{"formula": "ordered SrTe₀.₂₅Se₀.₇₅", "sg": "P4/mmm, tetragonal", "xc": "r²SCAN", "ε(0)": 11.2}
{"formula": "cesium silver carbide (CsAgC₂)", "sg": "P4₂/mmc, tetragonal", "xc": "r²SCAN", "ε(0)": 5.8}
{"formula": "cesium gold bromide (CsAuBr₆)", "sg": "R3̄, rhombohedral", "xc": "r²SCAN", "remark": "doubtful", "ε(0)": 8.3}
{"formula": "In2GaAl2N5", "sg": "R3m", "case": "+1% uniaxial strain along [1-100]", "xc": "GGA-PBEsol", "remark": "doubtful", "ε(0)": 11.2}
{"formula": "rubidium mercury phosphide (Rb₄HgP₂)", "sg": "R3̄m, rhombohedral", "xc": "GGA-PBEsol", "remark": "doubtful", "ε(0)": 8.5}
{"formula": "CO2", "sg": "C2", "case": "-3% biaxial strain in the (001) plane", "xc": "GGA-PBEsol", "ε(0)": 5.4, "measured": "unstrained CO2 (Pa-3): static permittivity 2.12 (polycrystal, 96% dense, time-domain reflectometry)"}
{"formula": "Mg₂SO", "sg": "Cmmm, orthorhombic", "xc": "LDA", "ε(0)": 6.7}
{"formula": "KAlSbH", "sg": "R3m", "xc": "r²SCAN", "ε(0)": 9.1}
{"formula": "scandium yttrium oxide (Sc₃YO₆)", "sg": "R3̄, rhombohedral", "xc": "r²SCAN", "ε(0)": 17.0}
{"formula": "Fr2AgAuS2", "sg": "C2/m", "xc": "GGA-PBEsol", "ε(0)": 8.2}
{"formula": "beryllium zinc telluride (BeZnTe₂)", "sg": "Pmn2₁, orthorhombic", "xc": "GGA-PBEsol", "ε(0)": 10.1}
{"formula": "Ca3MgO4", "sg": "Cmmm", "xc": "r²SCAN", "ε(0)": 17.6, "measured": "Ca3MgO4 (alloy, Fm-3m): static permittivity 10 (film, 15 nm, capacitance-voltage)"}
{"formula": "Ra2LaSbO6", "sg": "R-3", "case": "-0.75% uniaxial strain along [11-20]", "xc": "r²SCAN", "ε(0)": 23.7}
{"formula": "Li-Ti-Pd-In compound LiTiPdIn", "sg": "F4̄3m, cubic", "xc": "GGA-PBEsol", "remark": "doubtful", "ε(0)": 32.9}
{"formula": "Zn₃Be₃Se₅Te", "sg": "P3m1, trigonal", "xc": "GGA-PBEsol", "ε(0)": 9.3}
{"formula": "magnesium beryllium phosphide (Mg₂BeP₂)", "sg": "P3m1, trigonal", "xc": "GGA-PBEsol", "ε(0)": 18.2}